Computed values

With DFT-PBE, we obtain for wurtzite AlSb ((11$\bar{2}$0) in-plane biaxial strain of +1%, no out-of-plane cell relaxation) a mean nearest-neighbour (NN) spacing of 2.710 Å, a min. Al–1NN distance of 2.710 Å and a longest Al–neighbour distance in the first coordination sphere of 2.729 Å. Calculations on HfRu2NiSi4 (Pm) with DFT-PBEsol yield a volume per atom of 14.1 Å³/atom. Calculations on Ta$_3$SbO$_{10}$ (Pmm2, orthorhombic) (under uniaxial strain of +2.4% in the [001] direction) with PET-OMAD-S (machine-learned potential) yield a strain-induced change in total energy of 6.095 meV/atom and a σ (uniaxial, tension positive) of 5.815 GPa. Calculations on L12 AgAu$_3$ ((001) in-plane biaxial strain of +1.5%, no out-of-plane cell relaxation) with SevenNet-l3i5 (machine-learned potential) yield a strain-induced change in total energy of 6.146 meV/atom and a mean biaxial stress (tension positive) of 3.483 GPa. Calculations on CrMnO$_4$ (Cmmm, orthorhombic) with DFT-PBEsol yield an E$_f$ of -1.88 eV/atom. With DFT-r2SCAN, we obtain for TiW$_2$NbC$_4$ (Pmm2, orthorhombic) (P = 5 GPa) an a of 2.955 Å, a cell parameter along the b axis of 5.610 Å, a c-axis length of 5.148 Å, a theoretical density of 10.83 g cm⁻³, a mean nearest-neighbour (NN) spacing of 2.179 Å and a min. Nb–1NN distance of 2.235 Å. Calculations on In$_5$Al$_3$P$_8$ (R3m, rhombohedral) (ordering with R3m symmetry, 12% of pairs unlike) with DFT-PBEsol yield a volume per atom of 23.5 Å³/atom. Calculations on In$_2$NP (P3m1, trigonal) with AM05 yield a volume per atom of 20.2 Å³/atom. Calculations on CaAl$_2$ZrO$_6$ (P4/mmm, tetragonal) (lattice parameters set to SrAl$_2$ZrO$_6$ values) with HSE06@PBE yield a calculated band gap of 3.63 eV. Calculations on InGa$_3$Al$_2$N$_6$ (Cm, monoclinic) with DFT-PBEsol yield a min. Al–1NN distance of 1.897 Å and a longest Al–neighbour distance in the first coordination sphere of 1.942 Å. Calculations on Sn$_8$C$_7$Ge (P3m1, trigonal) with revPBE (remark: doubtful) yield a near-Fermi-level density of states (DOS, window half-width ≈ 0.4 eV) of 0.147 states/eV per atom. Calculations on In3Sn (C2/m) with DFT-r2SCAN yield a volume per atom of 26.7 Å³/atom. With PET-OMat-S (machine-learned potential), we obtain for ScBi$_2$FeO$_6$ (R3, rhombohedral) (+1.5% isotropic strain within the (0001) plane) (remark: not the ground state) a lowest optical phonon frequency at Γ (imaginary shown as negative) of 74.69 1/cm. Calculations on HfWO$_5$ (C2, monoclinic) (+1.2% isotropic strain within the (100) plane) with MACE-MPA-0 (machine-learned potential) yield a volume per atom of 12.9 Å³/atom. With RPBE+SOC, we obtain for CePtIn (P-62m) (+1% biaxial strain in the (0001) plane) a near-Fermi-level density of states (DOS, window half-width ≈ 0.2 eV) of 1.671 states/eV per atom. Calculations on CdPb$_2$Se$_2$Te (Imm2, orthorhombic) with MACE-MPA-0 (machine-learned potential) yield an E$_f$ of -0.47 eV/atom. Calculations on Hf2ZrCN2 (I4/mmm) with PET-OMat-S (machine-learned potential) yield an isotropic shear modulus μ (Hill approximation) of 157.7 GPa, a VRH Young's modulus of 388.5 GPa, a second-order elastic constant C$_{11}$ of 446.0 GPa, a second-order elastic constant C$_{12}$ of 171.8 GPa, a second-order elastic constant C$_{13}$ of 109.9 GPa and a second-order elastic constant C$_{33}$ of 494.7 GPa. Calculations on InAlP$_2$ (R3m, rhombohedral) (P = 8 GPa) with GFN1-xTB (tight binding) yield a volume per atom of 21.6 Å³/atom. Calculations on GeTiO$_4$ (P312, trigonal) (-1% isotropic strain within the (0001) plane) with DFT-r2SCAN yield a strain-induced change in total energy of 0.570 meV/atom and a mean biaxial stress (tension positive) of -0.192 GPa. With HSE06+D3(BJ), we obtain for Y$_2$TaPO$_8$ (Cm, monoclinic) a calculated lowest direct band-gap energy E$_{dir}$ of 4.920 eV. Calculations on MgZn3O4 (Pmm2) (-1% biaxial strain in the (001) plane) with rigid-ion Morse (force field) yield a lowest optical phonon frequency at Γ (imaginary shown as negative) of 91.11 1/cm. Calculations on theta-CuGa2 (P4/mmm) (-2.25% biaxial strain in the (001) plane, other dimensions held) with vdW-DF-cx (remark: without LO-TO splitting) yield a highest optical phonon frequency at Γ of 260 1/cm. With DFT-PBEsol, we obtain for HfSn$_5$N$_8$ (F$\bar{4}$3m, cubic) a volume per atom of 13.2 Å³/atom. Calculations on Cd3Se2Te (Cmc21) with bond-order (force field) yield a volume per atom of 29.6 Å³/atom. Calculations on a 2D sheet of AlSe (lattice parameters set to GaSe values) with DFT-r2SCAN yield a calculated band gap of 2.27 eV. Calculations on gamma′-Fe$_3$NiN (lattice parameters set to Fe$_3$PdN values) with DFT (LDA) yield a magnetic moment per atom of 1.39 Bohr magnetons per atom. Experimentally, unstrained Fe3NiN (Pm-3m) has a saturation moment per atom of 1.43 μB (powder). With LDA (VWN), we obtain for GaP (P4/mmm, tetragonal) a near-Fermi-level density of states (DOS, window half-width ≈ 0.2 eV) of 0.510 states/eV per atom and a Fermi velocity averaged over the Fermi surface of 10.95 10⁵ m/s. Calculations on Hf3NbN4 (C2/m) (+1.2% biaxial strain in the (010) plane) with DFT-PBEsol yield a calculated band gap of 0.00 eV. With DFT-PBE, we obtain for SnGe$_7$Si$_2$ (R3m, rhombohedral) (+2% isotropic strain within the (0001) plane) (remark: doubtful) a near-Fermi-level density of states (DOS, window half-width ≈ 0.2 eV) of 0.040 states/eV per atom. With MS2, we obtain for GaAl$_7$As$_4$Sb$_4$ (Cm, monoclinic) (-1.5% isotropic strain within the (100) plane) a harmonic mean of the directional hole effective masses of 0.263 m0. With DFT-PBE, we obtain for CeO (Fm$\bar{3}$m, cubic) (-1% isotropic strain within the (111) plane) a Fermi velocity averaged over the Fermi surface of 1.310 10⁵ m/s. Calculations on rhombohedral LaFeO$_3$ (R$\bar{3}$c, rhombohedral) (ferromagnetic (0001) planes stacked antiferromagnetically) with DFT (LDA) (remark: doubtful: it includes the strain energy of another functional's geometry) yield a ΔE relative to the FM-initialized calculation of 299.0 meV per Fe atom.